With r²SCAN+rVV10, we obtain for a freestanding sheet of VCl3 (vanadium trichloride) in R-3 (1 monolayer) a computed energy band gap of 0.5 eV. In experiments on VCl3 (R-3), the band gap is 2.08 eV (film, 1 layer, 4.3 K, scanning tunnelling spectroscopy).
Calculations on the (11-20) surface of Al2O3 (aluminum(III) oxide) in R3m (6.0-Å-thick slab) with HSE06@PBE yield a computed energy band gap of 5.8 eV. In experiments on bulk Al2O3 (phase not stated), the band gap is 8.7 eV.
Calculations on In4PAs2Sb in Pm with DFT-LDA yield a computed energy band gap of 0.0 eV.
With HSE06@PBE, we obtain for the (100) surface of MgPbO2 in P4/nmm (8.0 Å film) a computed energy band gap of 2.8 eV.
With r²SCAN+D3(BJ), we obtain for Hf4ZrTi3S16 in P-3m1 a computed energy band gap of 0.6 eV.
With vdW-DF-cx, we obtain for the (11-20) surface of HfZrN2 in P-6m2 (7.9-Å-thick slab) a computed energy band gap of 0.0 eV.
With DFT (PBEsol), we obtain for Sn5PbC2Ge4 in C2 a computed energy band gap of 0.0 eV.
With HSE06@PBE, we obtain for W2SSe3 in Pmc21 a computed energy band gap of 1.4 eV.
Calculations on Cu3AgCl4 in P-43m with HSE03 yield a computed energy band gap of 1.9 eV.
With DFT-LDA, we obtain for a freestanding sheet of HfSn2SSe5 in Cm (2L) (remark: doubtful: the gap is so narrow that the bands may be crossed or inverted) a computed energy band gap of 0.1 eV.
Calculations on Ge4SiC3 in P3m1 with PW91 yield a computed energy band gap of 0.0 eV.
Calculations on the (100) surface of InBi (indium monobismuthide) in P4/nmm (14.9-Å-thick slab) with DFT (PBEsol) yield a computed energy band gap of 0.0 eV.
Calculations on a freestanding sheet of GaS (gallium monosulfide) with HSE06@PBE yield a computed energy band gap of 3.3 eV.
With HSE06 hybrid DFT, we obtain for the (10-11) surface of rhombohedral tetraaluminium tricarbide (14.4-Å-thick slab) a computed energy band gap of 2.3 eV. In experiments on bulk Al4C3 (R-3m), the band gap is 2.3 eV (single crystal, optical absorption).
With DFT (PBEsol), we obtain for the (110) surface of B2 ScAg in Pm-3m (9.6 Å film) a computed energy band gap of 0.0 eV.
Calculations on β-Ge3N4 in P63/m with HSE06 hybrid DFT yield a computed energy band gap of 3.7 eV.
With DFT (PBE), we obtain for W2Re2S4TeSe3 in Pm a computed energy band gap of 0.0 eV.
With optB86b-vdW, we obtain for LaCoSi in P4/nmm a computed energy band gap of 0.0 eV.
With HSE06 hybrid DFT, we obtain for Hf3ZrO8 in I-42m a computed energy band gap of 6.1 eV.
With DFT (PBE), we obtain for Sc2InAlN4 in P3m1 a computed energy band gap of 1.7 eV.
Calculations on Al2AsSb in Cm with HSE06@PBE yield a computed energy band gap of 1.0 eV.
Calculations on the (11-20) surface of YAuZn4 in P6/mmm (4.4-Å-thick slab) with DFT (PBEsol) yield a computed energy band gap of 0.0 eV.
Calculations on PdSeS in Pca21 with HSE06 hybrid DFT (remark: doubtful: the k-points may have missed a band edge, or a crossing of bands) yield a computed energy band gap of 0.8 eV. Experimentally, PdSeS (PdS2 type) has a band gap of 0.65 eV.
Calculations on a (110) surface slab of MnRh (≈8 Å thick, Mn → Fe substitution at the outermost Mn sites) with revPBE yield a computed energy band gap of 0.0 eV.